Computed values

V₂SiGe (P2₁)
functional: HSE
compression modulus: 185 GPa

Sc₆Sn₂C (P3̄m1)
functional: r²SCAN
electrical resistivity at 300 K: 78.8 micro-ohm cm

Ca4BiSe2I (I4/mmm)
functional: DFT-LDA
cell volume per atom: 28.3 Å³ per atom

Hf2ZrGa3Al6 (Fmmm)
functional: LAK
D(E) averaged from about 0.4 eV below to about 0.4 eV above EF: 0.279 states/eV per atom

MnP (Cmcm)
functional: GGA-PBEsol
cell volume per atom: 11.1 Å³ per atom
lab value: MnP (Pnma): volume = 12.34 Å³/atom (diffraction)

NaSrTlCl₆ (P312)
functional: r²SCAN
formation enthalpy: -1.77 eV per atom

Ga₃Al₂As₄Sb (R3m)
functional: r²SCANh
calculated band gap Eg: 0.88 eV

IrRh2 (I4/mmm)
functional: r²SCAN
electrical resistivity at 300 K: 5.6 micro-ohm cm

lithium metatitanate (Li₂TiO₃) (Imm2)
functional: GGA-PBEsol
remark: without LO-TO splitting
top zone-centre optical mode: 623 cm-1

Ta₂WMo₂C₅ (P3m1)
functional: rSCAN
calculated band gap Eg: 0.00 eV

PtCl₂Br₂ (P2/m)
functional: rVV10
cell length a: 5.631 angstrom
b: 3.776 angstrom
unit-cell parameter c: 5.820 angstrom
ρ_calc: 5.721 g cm⁻³
mean NN distance: 2.440 angstrom
∠(a, c) of the conventional cell: 93.07 degrees

V₂Pt₃Ir₃ (P6̄m2)
functional: GGA-PBEsol
electrical resistivity at 300 K: 32.5 micro-ohm cm

SrMg₇O₈ (P3m1)
functional: GGA-PBEsol
calculated band gap Eg: 2.80 eV

AgIn₃As₂Se₂ (P4̄m2)
functional: r²SCAN
formation enthalpy: -0.46 eV per atom

AuBiOTe (Cmme), at 1.5 GPa
functional: PET-MAD-S 1.6 (machine-learned potential)
lowest zone-center optical phonon frequency (negative if imaginary): 20.99 cm-1

HfMg (P4/nmm), on the lattice of HfCd
functional: r²SCAN
mean NN distance: 3.035 angstrom
average distance from the Mg site to its 12 nearest neighbors: 3.133 angstrom

Rb₃NbSeTe₃ (R3m), -1.2% biaxial strain parallel to (0001)
functional: r²SCAN
strain energy: 0.827 meV atom⁻¹
average in-plane stress (tensile positive): -0.257 GPa

Fr₂K₃I₂Br₃ (C2/m)
functional: r²SCAN
remark: doubtful
directionally averaged hole effective mass (harmonic mean): 1.639 m₀

rhombohedral Sb (R-3m), +2.25% shear strain between [1-100] and [0001]
functional: PET-OMAD-S (machine-learned potential)
remark: without LO-TO splitting
top zone-centre optical mode: 134 cm-1
lab value: unstrained Sb (rhombohedral beta-antimony, R-3m): highest zone-centre phonon = 150.1 cm⁻¹ (Raman microscopy)

Mg₂Zn₂S₃Se (P3m1), under uniaxial strain of +1% in the [112̄0] direction
functional: r²SCAN
static dielectric constant κ: 7.8

Ga₄PAs₂Sb (I4̄), under uniaxial strain of -3% in the [110] direction
functional: r²SCAN
strain energy: 8.255 meV atom⁻¹
σ_uniaxial (tensile > 0): -3.819 GPa

Sc₂GaAlN₄ (I4̄)
functional: PET-OMat-S (machine-learned potential)
elastic stiffness constant C44: 94.55 GPa
Poisson's ratio (Voigt–Reuss–Hill average): 0.323
polycrystalline longitudinal elastic wave velocity vl: 7.777 km s⁻¹
speed of sound (shear waves, polycrystal): 3.976 km s⁻¹
elastic Debye temperature θD: 566.3 K

SbCrF6 (R-3)
functional: r²SCAN+rVV10
electron band mass: 1.07 m₀

MgZnO₂ (Pmmn), +0.75% biaxial strain parallel to (100)
functional: DFT-LDA
calculated lowest direct band-gap energy E_dir: 3.128 eV
lab value: MgZnO2 (alloy, P63mc): band gap = 4.5 eV (film)